* δ′-LiAl3 in Pm-3m: SCAN mean density of states in a window of roughly ±0.2 eV centred on E$_F$ 0.301 states/eV per atom, average band velocity magnitude at E$_F$ 12.16 10⁵ m/s
* hexagonal MoP: PW91 mean density of states in a window of roughly ±0.2 eV centred on E$_F$ 0.384 states/eV per atom, average band velocity magnitude at E$_F$ 6.273 10⁵ m/s
* AlB2-type ZrB$_2$: PBE mean density of states in a window of roughly ±0.2 eV centred on E$_F$ 0.104 states/eV per atom, directionally averaged bare plasma frequency 4.355 eV, ω$_p$ (basal plane) 4.423 eV, free-carrier plasma energy in the c direction 4.216 eV, orientation-averaged ρλ product 23.49 10⁻¹⁶ Ω m², ρλ figure of merit for basal-plane transport 22.69 10⁻¹⁶ Ω m²
* β-Sn in I41/amd, +0.8% biaxial strain in the (001) plane: PBE mean density of states in a window of roughly ±0.2 eV centred on E$_F$ 0.472 states/eV per atom, average band velocity magnitude at E$_F$ 12.96 10⁵ m/s
* WC-type MoN: r2SCAN mean density of states in a window of roughly ±0.2 eV centred on E$_F$ 0.531 states/eV per atom, average band velocity magnitude at E$_F$ 6.455 10⁵ m/s, directionally averaged bare plasma frequency 7.764 eV, ω$_p$ (basal plane) 7.337 eV, free-carrier plasma energy in the c direction 8.555 eV, orientation-averaged ρλ product 5.534 10⁻¹⁶ Ω m²
* AlVB in Cmcm: rev-vdW-DF2 mean density of states in a window of roughly ±0.2 eV centred on E$_F$ 0.635 states/eV per atom
* α-Ca: r2SCAN mean density of states in a window of roughly ±0.2 eV centred on E$_F$ 1.163 states/eV per atom, average band velocity magnitude at E$_F$ 4.495 10⁵ m/s, modulus of rigidity (Hill average) 8.96 GPa, Young's modulus (Voigt–Reuss–Hill average) 23.04 GPa, second-order elastic constant C$_{11}$ 22.51 GPa, second-order elastic constant C$_{12}$ 15.71 GPa [experimental value: shear modulus = 7.85 GPa (348 K), Young's modulus = 19.6 GPa (fcc, 300 K, annealed), C11 = 22.8 GPa (single crystal), C12 = 18.2 GPa]
* B2 CaPd: PBEsol mean density of states in a window of roughly ±0.2 eV centred on E$_F$ 0.386 states/eV per atom, average band velocity magnitude at E$_F$ 6.427 10⁵ m/s, modulus of rigidity (Hill average) 20.95 GPa, Young's modulus (Voigt–Reuss–Hill average) 56.58 GPa, second-order elastic constant C$_{11}$ 79.10 GPa, second-order elastic constant C$_{12}$ 54.82 GPa